Benchmark for ScMn4Al8 (I4/mmm)

Lattice constant c: experiment: 5.063 Å (diffraction) | calculated: DFT (PBE) 4.992 Å; DFT (PBEsol) 4.865 Å
Lattice constant a: experiment: 8.773 Å (diffraction) | calculated: DFT (PBEsol) 8.626 Å; DFT (PBE) 8.733 Å
Volume: experiment: 14.99 Å³/atom (diffraction) | calculated: SevenNet-0 (machine-learned potential) 14.79 Å³/atom; revPBE 14.4 Å³/atom; DFT (PBE) 14.17 Å³/atom; MACE-MPA-0 (machine-learned potential) 14.61 Å³/atom; DFT (PBEsol) 13.92 Å³/atom; r2SCAN meta-GGA 14.98 Å³/atom